Experimentally, Cu2S (γ (chalcocite), P21/c) has a smallest direct gap of 1.7 eV (film, 300 K, transmission and reflection). Calculations on Cu2S (R-3m) with GW (G0W0 from PBE) yield a computed smallest direct gap of 0.618 eV.
Calculations on orthorhombic Mg₅Zn₂S₇ (#71) with DFT (r2SCAN) yield a computed smallest direct gap of 1.735 eV.
With PBE0@PBE, we obtain for monoclinic SnGe₃HfSiN₈ (#6) (+1.5% strain applied along the [100] axis) a computed smallest direct gap of 3.466 eV.
Calculations on a 2D sheet of thallium iodide (in-plane strain: +3%, biaxial) with PBE0@PBE yield a computed smallest direct gap of 4.344 eV.
With GW (G0W0 from PBEsol), we obtain for orthorhombic SrPbZr₂O₆ (#25) a computed smallest direct gap of 4.393 eV.
Calculations on Ca2AuN (Fm-3m) (at 10 GPa) with HSE06@PBE yield a computed smallest direct gap of 1.458 eV.
With HSE06@PBE, we obtain for rhombohedral Zr₃Si₃N₈ (#166) a computed smallest direct gap of 2.905 eV.
Experimentally, ZnSe (zincblende, F-43m) has a band gap of 2.7 eV (298 K). Calculations on tetragonal zinc selenide (#129) with HSE06@PBE yield a computed smallest direct gap of 2.470 eV.
Calculations on tetragonal K₂HgO₂ (#139) (-1% strain applied along the [110] axis) with WC yield a computed smallest direct gap of 2.227 eV.
With DFT (LDA), we obtain for trigonal HfSSe (#156) (2 GPa) a computed smallest direct gap of 1.324 eV.
With DFT-PBEsol, we obtain for a 2D sheet of GeSSe (in-plane strain: +1%, biaxial) (remark: doubtful: the gap is so narrow that the bands may be crossed or inverted) a computed smallest direct gap of 0.660 eV.
With PBE0@PBE, we obtain for a 2D sheet of tungsten ditelluride a computed smallest direct gap of 2.422 eV.
With DFT-PBEsol, we obtain for cubic KLaTi₂O₆ (#225) a computed smallest direct gap of 1.748 eV.
Experimentally, SnSe (Pnma) has a smallest direct gap of 1.07 eV (orthorhombic (GeS-type, Pnma), single crystal, 20 K, photoreflectance). With DFT-PBE, we obtain for alpha-tin selenide a computed smallest direct gap of 0.659 eV.
With GW (G0W0 from PBE), we obtain for tetragonal mercuric fluoride (#136) a computed smallest direct gap of 4.191 eV.
With HSE06@PBE, we obtain for anti-K2NiF4-type Ca₄Sb₂O ((001) in-plane biaxial strain of -0.8%) a computed smallest direct gap of 1.982 eV.
Calculations on orthorhombic La₂TiO₅ (#62) (-2% strain applied along the [100] axis) with AM05 yield a computed smallest direct gap of 3.482 eV.
With PBE+D3(BJ), we obtain for ZrMoTeO8 (P3m1) a computed smallest direct gap of 3.131 eV.
Experiment gives unstrained RbBr (rocksalt, Fm-3m) a band gap of 7.4 eV. Calculations on RbBr (Fm-3m) (on the lattice of RbI) with MS2 yield a computed smallest direct gap of 4.449 eV.
With HSE06+D3(BJ), we obtain for monoclinic Y₂Sc₃AlN₆ (#12) (15 GPa) a computed smallest direct gap of 1.997 eV.
With PBEsol0, we obtain for Cd2MgWO6 (I4/m) (on the lattice of Sr2MgWO6) a computed smallest direct gap of 3.331 eV.
Calculations on PbBr2 (Pnma) (+2% uniaxial strain along [100], other dimensions held) with HSE06@PBE yield a computed smallest direct gap of 3.402 eV.
Calculations on a 2D sheet of SnScSbTe₄ with DFT (r2SCAN) yield a computed smallest direct gap of 0.685 eV.
Experimentally, GaP0.5As0.5 (alloy, F-43m) has a smallest direct gap of 2.04 eV (polycrystal, 1e+17 carriers per cm³, 300 K, electroreflectance). With HSE06@PBE, we obtain for CuAu-ordered GaP₀.₅As₀.₅ (+1.6% biaxial strain in (001), no Poisson relaxation) a computed smallest direct gap of 1.269 eV.